DFT results

crystal; symmetry; case; experimental value; theory; result
Li6S2Se; I4/mmm, tetragonal; (001)-plane biaxial strain: +1.5%, cell clamped out of plane; -; optB88-vdW; "E_strained − E_unstrained 1.902 meV/atom; average in-plane stress (tensile positive) 1.391 GPa"
WP2; Cmc21; -1% biaxial strain in the (001) plane; unstrained WP2 (Cmc21): volume 14.64 Å³/atom (diffraction); DFT (r2SCAN); volume 14.6 A^3/atom
AgCu2AuSn2; I4mm, tetragonal; under +5.4% shear between [110] and [001]; -; PET-OMat-S (machine-learned potential); "E_strained − E_unstrained 3.511 meV/atom; shearing stress (τ) 0.951 GPa"
YCuPb5; P4/mmm; -; -; DFT-PBEsol; volume 26.6 A^3/atom